## intermetallic Cr$_{3}$Pt$_{12}$Al (No. 123)
r2SCAN meta-GGA results
density of states within about 0.4 eV of the Fermi energy: 0.973 states/eV per atom
spin polarisation in the vicinity of the Fermi level: 43.40 %
maximum spin magnetic moment on a single atom: 3.245 Bohr magnetons

## Zr2Sn (Pnma)
r2SCAN meta-GGA results
density of states within about 0.4 eV of the Fermi energy: 0.805 states/eV per atom
E − E(I4/mcm): -25.95 meV atom⁻¹

## chromium bismuth oxide (CrBiO$_{3}$) (No. 221)
vdW-DF results
density of states within about 0.4 eV of the Fermi energy: 0.311 states/eV per atom
maximum spin magnetic moment on a single atom: 2.454 Bohr magnetons
expt.: CrBiO3 (C2/c): ordered moment 2.55 μB (for Cr, by neutron diffraction)

## MgMnRu2 (R-3m)
AM05 results
density of states within about 0.4 eV of the Fermi energy: 1.114 states/eV per atom
maximum spin magnetic moment on a single atom: 2.368 Bohr magnetons

## Cd$_{4}$Sn$_{3}$Se$_{2}$Te$_{5}$ (No. 160)
r2SCAN meta-GGA results
density of states within about 0.4 eV of the Fermi energy: 0.141 states/eV per atom

## Pt$_{4}$S$_{5}$Te$_{3}$ (No. 6), sheared by +4.5% between the [100] and [010] axes
r2SCAN+rVV10 results
density of states within about 0.4 eV of the Fermi energy: 0.246 states/eV per atom

## intermetallic Fe$_{2}$Pt$_{3}$Pd$_{7}$ (No. 12), sheared by +3.6% between the [010] and [100] axes
DFT-LDA results
density of states within about 0.4 eV of the Fermi energy: 1.130 states/eV per atom
spin polarisation in the vicinity of the Fermi level: -23.29 %
maximum spin magnetic moment on a single atom: 3.134 Bohr magnetons

## tantalum niobium tungsten carbide (TaNb$_{6}$WC$_{4}$) (No. 156), under 4 GPa pressure
MS0 results
density of states within about 0.4 eV of the Fermi energy: 0.386 states/eV per atom

## inverse trirutile WV$_{2}$O$_{6}$, -0.75% axial strain in the [100] direction
r2SCAN meta-GGA results
density of states within about 0.4 eV of the Fermi energy: 0.369 states/eV per atom
spin polarisation in the vicinity of the Fermi level: 99.19 %
maximum spin magnetic moment on a single atom: 1.565 Bohr magnetons
energy difference ΔE with respect to the unstrained lattice: 0.252 meV atom⁻¹
σ$_{uniaxial}$ (tensile > 0): -1.147 GPa
expt.: unstrained WV2O6 (P42/mnm): ordered moment 0.9 μB (for V, neutron powder diffraction)

## Mo4TiSSe9 (P3m1)
HSE06 hybrid DFT results
density of states within about 0.4 eV of the Fermi energy: 0.418 states/eV per atom

## V10CuAu (C2/m), +4.5% shear strain between [010] and [100]
HSE06 hybrid DFT results
density of states within about 0.4 eV of the Fermi energy: 0.668 states/eV per atom
energy difference ΔE with respect to the unstrained lattice: 5.470 meV atom⁻¹
tangential stress: 2.946 GPa

## 4Hb-TaS$_{2}$, +3% axial strain in the [1$\bar{1}$00] direction
HSE12 results
density of states within about 0.4 eV of the Fermi energy: 0.333 states/eV per atom